layered perovskite Sr2IrO4; DFT-r2SCAN; net magnetic moment: 0.14 μB per atom [lab value: saturation moment per atom 0.02 μB (weak ferromagnetic moment from spin canting, approximate)]
Gd2W2O9 in P2_1/c; DFT-r2SCAN; net magnetic moment: 0.00 μB per atom
ZnIn2CrF6 in I4/mmm; r²SCAN+U; net magnetic moment: 0.40 μB per atom
Sr8Mn2FeN8 in C2/m; DFT-r2SCAN; net magnetic moment: 0.00 μB per atom
CsFeMo2O8 in P-3; r²SCAN+U; net magnetic moment: 0.00 μB per atom
Ba2CrMoO6 in I4/mmm; r²SCAN+U; net magnetic moment: 0.00 μB per atom
BiNiO3 in R3; r²SCAN+U; net magnetic moment: 0.00 μB per atom
Gd2HfO5 in Cmcm; DFT-r2SCAN; net magnetic moment: 0.00 μB per atom
URh2B2C in I4/mmm; DFT-r2SCAN; net magnetic moment: 0.00 μB per atom
Sr3V2O6 in P-1; r²SCAN+U; net magnetic moment: 0.00 μB per atom
FeNF2 in C2/m; r²SCAN+U+rVV10; net magnetic moment: 1.00 μB per atom
RbGdO2 in R-3m; DFT-r2SCAN; net magnetic moment: 0.00 μB per atom
BaMn2(P2O7)2 in P-1; r²SCAN+U; net magnetic moment: 0.00 μB per atom
AgCuF6 in P312; DFT-r2SCAN; net magnetic moment: 0.00 μB per atom
ZnSnVF6 in P-31c; r²SCAN+U; net magnetic moment: 0.33 μB per atom
Sr2Ir3O8 in C2/m; DFT-r2SCAN; net magnetic moment: 0.00 μB per atom
LiLa2FeO6 in R-3; r²SCAN+U; net magnetic moment: 0.00 μB per atom
ZrV3O9 in Cc; r²SCAN+U; net magnetic moment: 0.08 μB per atom
Cu3Au-type VPt3; DFT-r2SCAN; net magnetic moment: 0.34 μB per atom [lab value: saturation moment per atom 0.025 μB (4.2 K, high-field magnetization to 150 kOe)]
Sr3CuIrO6 in C2/c; DFT-r2SCAN; net magnetic moment: 0.00 μB per atom [lab value: saturation moment per atom 0.05455 μB (chain structure of alternating CuO4 plaquettes and IrO6 octahedra, magnetization)]
CaNi(SO4)2 in C2/m; r²SCAN+U; net magnetic moment: 0.00 μB per atom
Ca2Fe7O11 in C2/m; r²SCAN+U; net magnetic moment: 0.00 μB per atom
Ag3Cu2F7 in I4/mmm; DFT-r2SCAN; net magnetic moment: 0.00 μB per atom
Co4MnSe8 in F-43m; DFT-r2SCAN; net magnetic moment: 0.23 μB per atom